Calculated properties

In2Al5P3As4 (space group R3m) was studied in r2SCAN, where its effective mass of electrons equals 0.34 m_0.
Au5BiF8 (space group C2/m) was studied in WC, where its computed E_gap equals 0.7 eV.
Within r2SCAN, the niobium molybdenum oxide Nb₂MoO₈ (space group Cmm2, orthorhombic) (remark: doubtful: two programs disagree under PBEsol) is found to have a computed E_gap of 1.7 eV.
Within r2SCAN, Al₃P₂Sb (space group I-4m2, tetragonal) (+1% uniaxial strain along [001]) is found to have a lowest zone-centre optic mode frequency (negative when imaginary) of 91.11 cm^-1, a lattice thermal conductivity (κxx + κyy + κzz)/3 at 300 K of 34.55 W/mK, a phonon thermal conductivity perpendicular to the c-axis at 300 K of 40.45 W/mK and an average lattice thermal conductivity of the isotopically pure crystal at 300 K of 35.09 W/mK.
Ag₂SiSe₃ (space group P2₁/c, monoclinic) (on the lattice of Ag2SiS3) was studied in PBEsol (remark: doubtful), where its orientationally averaged electronic relative permittivity εr,∞ equals 10.57 and its directionally averaged long-wavelength refractive index equals 3.251.
ordered Ge₀.₁₂₅Si₀.₈₇₅ (space group Cmm2, orthorhombic) was studied in r2SCANh, where its computed lowest direct bandgap equals 0.993 eV.
Within LDA, wurtzite ZnTe (space group P6₃mc, hexagonal) is found to have a computed E_gap of 1.4 eV. As measured, ZnTe (P63mc) has a band gap of 2.3 eV (nanostructure, micro-photoluminescence of single nanowires at room temperature).
Within WC, wurtzite MgTe (space group P6₃mc, hexagonal) is found to have a volume of 33 Å3/atom. When it is measured, the volume is 32.42 Å³/atom (diffraction).
cinnabar CdTe (space group P3₁21, trigonal) (-1.2% biaxial strain in the (10-10) plane) was studied in r2SCANh, where its computed lowest direct bandgap equals 1.184 eV. As measured, unstrained CdTe (F-43m) has a band gap of 1.56 eV (0 K).
Within WC, Sr2CaSnTe2Se2 (space group P2/m) is found to have an E_form of -1.4 eV per atom.
Within SevenNet-l3i5 (machine-learned potential), the iron cobalt silicide Fe₂Co₃Si (space group P-3m1, trigonal) is found to have an elastic stiffness constant C44 of 74.60 GPa, a Poisson's ratio (Hill) of 0.374, a polycrystalline P-wave velocity of 6.761 km s⁻¹, a transverse elastic wave velocity in the polycrystal of 3.038 km s⁻¹ and a Debye temperature from elastic constants of 458.0 K.
Ba₂SrMg intermetallic (space group P4/mmm, tetragonal) was studied in PBEsol, where its elastic stiffness constant C13 equals 10.84 GPa, its elastic stiffness constant C33 equals 14.95 GPa, its elastic stiffness constant C44 equals 13.07 GPa, its polarization-averaged intraband plasma energy equals 2.419 eV, its ħω_p,ab equals 2.703 eV and its Drude plasma energy ħω_p along the c axis equals 1.716 eV.
α-Ti (space group P6₃/mmc, hexagonal) (-0.5% uniaxial strain along [11-20]) was studied in HSE06, where its lowest zone-centre optic mode frequency (negative when imaginary) equals 63.44 cm^-1.
the molybdenum germanide Mo₂Ge (space group I4/mmm, tetragonal) was studied in r2SCAN, where its mass density equals 9.697 g/cm^3, its average nearest-neighbor distance equals 2.691 Å, its a equals 3.219 Å, its unit-cell edge length c equals 8.743 Å and its mean distance between the molybdenum site and the 10 closest atoms equals 2.743 Å.
Within rev-vdW-DF2, the cesium lithium selenide CsLiSe (space group P4/nmm, tetragonal) is found to have a hole eff. mass (directional harmonic avg.) of 0.968 m_0, a Voigt–Reuss–Hill shear modulus of 13.19 GPa, a Young's modulus (Voigt–Reuss–Hill average) of 32.92 GPa, an elastic stiffness constant C11 of 40.96 GPa and an elastic stiffness constant C12 of 11.27 GPa.
RhCu₅ intermetallic (space group Cmmm, orthorhombic) was studied in LDA, where its computed E_gap equals 0.0 eV.
Within PBEsol, the strontium cadmium fluoride SrCd₂F₆ (space group P-31m, trigonal) is found to have an E_form of -2.7 eV per atom.
Within TPSSh, Cu₃VO₃Te (space group R3m, rhombohedral) is found to have a computed lowest direct bandgap of 2.429 eV.
SrCdZn₂Sn intermetallic (space group Imm2, orthorhombic) was studied in PET-MAD-S 1.6 (machine-learned potential), where its lowest zone-centre optic mode frequency (negative when imaginary) equals 43.58 cm^-1.
Within r2SCAN, the yttrium nickel silicide YNi₂Si₂ (space group I4/mmm, tetragonal) (+2% biaxial strain in the (110) plane, other dimensions held) is found to have an average nearest-neighbor distance of 2.461 Å, a minimum first-shell distance around Ni of 2.312 Å and a maximum distance from Ni to its first-shell neighbors of 2.312 Å.
Within r2SCAN+D3(BJ)-ATM, BaAu2O4 (space group I41/a) (+2.4% uniaxial strain along [001]) is found to have a volume of 15 Å3/atom. Experimentally, unstrained BaAu2O4 (I41/a) has a volume of 15.14 Å³/atom (diffraction).
Within PBEsol, CaGeF₆ (space group Fm-3m, cubic) is found to have a computed E_gap of 6.2 eV.
Within PBEsol, the strontium gallium aluminum sulfide SrGaAlS₄ (space group P4/nbm, tetragonal) is found to have an E_form of -1.3 eV per atom.
Within r2SCAN, MgYCu₃Ag intermetallic (space group R3m, rhombohedral) is found to have a volume of 17 Å3/atom.